{"compound": "vacancy-ordered double perovskite Cs₂PbCl₆", "space_group": "Fm3̄m", "system": "uniaxial strain ∥ [111]: +1.5%", "method": "HSE06@PBE", "computed energy band gap [eV]": 2.56}
{"compound": "alpha-Sn", "experiment": "volume = 34.19 Å³/atom (diffraction)", "method": "SevenNet-0 (machine-learned potential)", "atomic volume [Å³ per atom]": 36.6}
{"compound": "iridium molybdenum oxide IrMoO₅", "space_group": "Amm2", "system": "-1.2% isotropic strain within the (001) plane", "method": "LDA", "atomic volume [Å³ per atom]": 12.4}
{"compound": "ReCrO4", "space_group": "Immm", "system": "+0.75% uniaxial strain along [001]", "method": "PBE", "net magnetic moment μ [μ_B/atom]": 0.01}